Sb2AsS2 in C2/m by rVV10 -> lattice constant a 11.00 Å, lattice constant b 4.041 Å, lattice constant c 12.72 Å
ReSTe in F-43m, copper substitutional on rhenium, doped with 6.25% copper by r2SCAN -> lattice constant a 10.18 Å, mean distance from the doped site to its 3 nearest neighbours 2.384 Å, change in volume per atom 1.165 %
Ni2CuAl2 in R3m by r2SCAN -> lattice constant a 2.668 Å, lattice constant c 29.52 Å
alpha2-Ti3Al, lead substitutional on titanium, doped with 5.56% lead by r2SCAN -> lattice constant a 5.817 Å, lattice constant c 4.655 Å, mean distance from the doped site to its 12 nearest neighbours 2.939 Å, change in volume per atom 1.885 %
Pd6AuAg in P4/mmm by r2SCAN -> lattice constant a 3.952 Å, lattice constant c 7.932 Å
LaVO4 in P2_1/c, cadmium substitutional on vanadium, 1 out of 4 by HSE06 -> lattice constant a 6.887 Å, lattice constant b 7.245 Å, lattice constant c 8.344 Å, mean distance from the doped site to its 4 nearest neighbours 2.268 Å, change in volume per atom 2.935 %
LiCdInSe3 in Cm by HSE06 -> lattice constant a 14.11 Å, lattice constant b 4.237 Å, lattice constant c 6.026 Å, density 4.799 g/cm³, mean distance to the nearest neighbour 2.562 Å, β of the conventional cell 115.2 °
Sc4Sb3Se in Pmm2 by r2SCAN -> lattice constant a 4.089 Å, lattice constant b 6.821 Å, lattice constant c 7.099 Å
chalcopyrite CdGeP2, magnesium substitutional on germanium, 1 out of 8 by r2SCAN -> lattice constant a 5.728 Å, lattice constant c 11.09 Å, mean distance from the doped site to its 4 nearest neighbours 2.500 Å, change in volume per atom 1.293 %
Sc10Ge4N3 in I4/mmm by r2SCAN -> lattice constant a 4.313 Å, lattice constant c 31.46 Å
RuAsP in P2/m, tin substitutional on arsenic, 1 out of 8 by r2SCAN -> lattice constant a 5.339 Å, lattice constant b 2.963 Å, lattice constant c 6.086 Å, mean distance from the doped site to its 4 nearest neighbours 2.561 Å, change in volume per atom 1.989 %
Ni4Cu3Zn in I4/mmm, indium substitutional on zinc, 1 out of 4 by r2SCAN -> lattice constant a 3.993 Å, lattice constant c 11.29 Å, mean distance from the doped site to its 8 nearest neighbours 2.558 Å, change in volume per atom 1.906 %
B-type Sc2O3 by r2SCAN -> lattice constant a 13.28 Å, lattice constant b 3.203 Å, lattice constant c 8.020 Å
Sr2CaPd4In3 in C222, Y substituting for Sr, 1 in 6 by r2SCAN -> lattice constant a 6.634 Å, lattice constant b 6.691 Å, lattice constant c 10.93 Å, mean distance from the doped site to its 17 nearest neighbours 3.573 Å, change in volume per atom -0.940 %
LiAlTe2 in I-42d by r2SCAN -> lattice constant a 6.390 Å, lattice constant c 11.83 Å; vs measured: a = 6.351, c = 11.691 Å
CsAuSe2S in C2/c by HSE06 -> lattice constant a 6.562 Å, lattice constant b 14.08 Å, lattice constant c 7.877 Å
Ba5V5O14 in P-3m1, chromium substitutional on vanadium (site 2 of 3), 1 out of 5 by r2SCAN -> lattice constant a 5.761 Å, lattice constant c 12.06 Å, mean distance from the doped site to its 6 nearest neighbours 2.010 Å, change in volume per atom -0.203 %
ZrNbRu2 in P4/mmm by r2SCAN -> lattice constant a 3.191 Å, lattice constant c 6.480 Å
TaNb2CN2 in P-6m2 by r2SCAN -> lattice constant a 3.008 Å, lattice constant c 16.55 Å
chalcopyrite AgInS2 in I-42d by HSE06 -> lattice constant a 5.917 Å, lattice constant c 11.35 Å; vs measured: a = 5.828, c = 11.19 Å (chalcopyrite, L.T., 298 K)
ZrZn2Sb in I-4m2 by r2SCAN -> lattice constant a 4.008 Å, lattice constant c 9.257 Å, density 7.677 g/cm³, mean distance to the nearest neighbour 2.834 Å, shortest distance between two atoms 2.834 Å
ordered Ta1.75Nb0.25N in P3m1 by r2SCAN -> lattice constant a 3.085 Å, lattice constant c 19.50 Å
Sr3Ga2O6 in I4/mmm by HSE06 -> lattice constant a 3.853 Å, lattice constant c 20.22 Å, density 5.511 g/cm³, mean distance to the nearest neighbour 2.076 Å, shortest distance between two atoms 1.864 Å
GdFeSi in P4/nmm, Ge substituting for Si, 1 in 8 by PBEsol -> lattice constant a 3.999 Å, lattice constant c 6.554 Å, mean distance from the doped site to its 4 nearest neighbours 2.381 Å, change in volume per atom 0.453 %